With MACE-MPA-0 (machine-learned potential), we obtain for the (010) facet of SnGeO4 (space group P2_1/c) (thickness t = 7.5 Å) an E_surf of 1.23 J/m^2.

With vdW-DF-C09, we obtain for the (001) facet of ZrTiO4 (zirconium titanate) (space group P2/c) (thickness t = 5.2 Å) a valence band maximum below the vacuum level of 6.03 eV.

Calculations on the neutral point defect v_{K} in K2PdCl4 (potassium tetrachloropalladate) (space group P4/mmm) (+0.75% biaxial strain in the (001) plane, 28-atom supercell) with PBEsol yield a total magnetic moment per cell of 1 μ_B and a maximum site-projected spin moment of 0.122 μ_B.

With MACE-MPA-0 (machine-learned potential), we obtain for Sr3CaAs2H2 (space group Fmmm) a bulk modulus K of 39 GPa.

With PBE, we obtain for the (11-20) facet of PbGe (space group R-3m) (thickness t = 3.4 Å) (remark: doubtful: it includes the strain energy of another functional's geometry) an E_surf of 0.44 J/m^2.

Calculations on a free-standing 2D crystal of SnSSe (space group P3m1) (number of layers: 5) with LDA yield a hole effective mass m_h* harmonically averaged over directions of 0.467 m0.

With PBE, we obtain for the point defect Rb_{Sr} in BaSrSbVO6 (space group F-43m) (on 1 of 4 sublattice sites) (remark: doubtful) an electronic density of states near the Fermi level (within about 0.4 eV) of 0.387 states/eV per atom and a spin polarisation near the Fermi level of 96.86 %.

Calculations on the (001) surface of VO2 (space group Pnma) (8.4 Å film) with PBEsol yield an average nearest-neighbor distance of 1.807 angstrom, a z_max − z_min of the slab's atomic positions of 6.968 angstrom and a separation of the closest pair of atoms of 1.755 angstrom.

With r2SCANh, we obtain for the neutral point defect v_{Nb} (site 2 of 2) in LaYNb2O8 (space group C2) (supercell of 24 atoms) a calculated widest DOS gap near the Fermi level E_F of 2.623 eV, a calculated energy gap between occupied and unoccupied states of 1.909 eV, a total magnetic moment per cell of 1 μ_B and a maximum site-projected spin moment of 0.324 μ_B.

Measurements on bulk ZnO (wurtzite, P63mc) find a band gap of 3.38 eV. Calculations on the (110) facet of ZnO (zinc(II) oxide) (space group P4_2/mnm) (thickness t = 13.7 Å) with HSE06@PBE yield a calculated E_gap of 2.71 eV.

With SevenNet-0 (machine-learned potential), we obtain for LiPd2AsO4 (space group P4/nmm) a formation enthalpy of -0.99 eV atom⁻¹.

Calculations on SiSbAsO7 (space group P63) with SCAN (remark: doubtful: it includes the strain energy of another functional's geometry) yield an E_mix (ref. SiSb2O7 and SiAs2O7, both P63/m) of 16.93 meV/atom.

With PBEsol, we obtain for N substituting for O (site 4 of 4) in MgZn3O4 (space group P3m1) (1 in 16) an a-axis length of 3.239 angstrom, a lattice parameter c of 10.43 angstrom, an average nearest-neighbor distance at the 4-coordinate dopant site of 1.932 angstrom and a change in average atomic volume of -0.181 %.

With r2SCAN+rVV10, we obtain for the (10-10) facet of NbMo2 (space group P-3m1) (thickness t = 15.5 Å) an electronic density of states near the Fermi level (within about 0.2 eV) of 0.671 states/eV per atom.

Experiment gives In2O3 (Ia-3) an ionisation energy of 8.15 eV. Calculations on the (0001) facet of corundum-type indium(III) oxide (thickness t = 9.7 Å) with PBEsol+D3(BJ) yield a valence band maximum below the vacuum level of 6.59 eV.

Calculations on a sheet of Sb4Se3Te3 (space group Pm) (2 layers) with LDA (remark: doubtful) yield an electron affinity (EA) of 4.49 eV.

Calculations on the neutral point defect Al_{Y} in YAlSi (space group Cmcm) (supercell of 36 atoms) with MS2 yield an electronic density of states near the Fermi level (within about 0.4 eV) of 0.326 states/eV per atom.

With LDA, we obtain for the (11-20) facet of Al2PAs (space group R3m) (thickness t = 7.9 Å) a calculated minimum direct energy gap of 1.511 eV.

Experiment gives InGaO3 (β-Ga2O3 type, C2/m) a band gap of 3.3 eV (approximate). With PBEsol, we obtain for hexagonal InGaO3 (space group P63/mmc) a calculated widest DOS gap near the Fermi level E_F of 1.490 eV and a calculated energy gap between occupied and unoccupied states of 1.490 eV.

With PBEsol, we obtain for Au2Cu (space group P-3m1) an electronic density of states near the Fermi level (within about 0.2 eV) of 0.281 states/eV per atom and an average v_F of 11.49 10⁵ m/s.

With PBE, we obtain for a film with its surfaces parallel to the (100) planes of Y2AlSnGe2 (~10 Å thick, indexed on the ordered crystal's axes) a vacuum work function of 3.11 eV.

Calculations on a neutral C interstitial in TiSiC2 (space group P3m1) (under +2% of biaxial strain in the (0001) plane (on the ordered crystal's own axes), 32-atom cell) with rSCAN yield a calculated widest DOS gap near the Fermi level E_F of 0.764 eV and a calculated energy gap between occupied and unoccupied states of 0.764 eV.

Calculations on a neutral O interstitial in RuAl2 (space group Fddd) (24-atom cell, Ru-rich) with PBE (remark: doubtful: it includes the strain energy of another functional's geometry) yield an energy of formation of 0.05 eV.

With PBE, we obtain for Ga substituting for Si in Pt4GeSi (space group C2/m) (1 in 4) an energy of substitution of 0.63 eV.

With r2SCAN+D3(BJ), we obtain for LaOI (lanthanum oxyiodide) (space group P4/nmm) an elastic constant C44 of 14.47 GPa and a VRH Poisson's ratio of 0.209.

Calculations on the (100) facet of baddeleyite-type titania (thickness t = 9.4 Å) with PBEsol yield an average nearest-neighbor distance of 1.867 angstrom, a z_max − z_min of the slab's atomic positions of 8.700 angstrom and a separation of the closest pair of atoms of 1.775 angstrom.

Calculations on Ga2TeS2 (space group P1) with LDA yield an electron effective mass of 0.20 m0.

Calculations on InGaPAs (space group I212121) with PBE yield a calculated widest DOS gap near the Fermi level E_F of 0.304 eV and a calculated energy gap between occupied and unoccupied states of 0.304 eV.

With r2SCAN, we obtain for a neutral As-on-Sb antisite (site 2 of 2) in In3As2Sb (space group P1) (24-atom cell) a mean radial shift ⟨Δr⟩ of the defect's first neighbours (negative if inward) of -0.118 angstrom and a maximum atomic displacement in the host lattice of 0.166 angstrom.

Calculations on the point defect Li_{C} in a sheet of C (carbon) (dopant: Li, 3.12%) with r2SCAN+rVV10 (remark: doubtful) yield an electron affinity (EA) of 3.03 eV.

With PBE0@PBE, we obtain for W2SSe3 (space group P2/m) a calculated E_gap of 1.91 eV.

With PET-OMat-S (machine-learned potential), we obtain for a neutral Cd vacancy (next to 3 As, 3 Cd and 1 P) in MgCd2PAs (space group P3m1) (30-atom cell, from the pure elements) an energy of formation of 0.86 eV.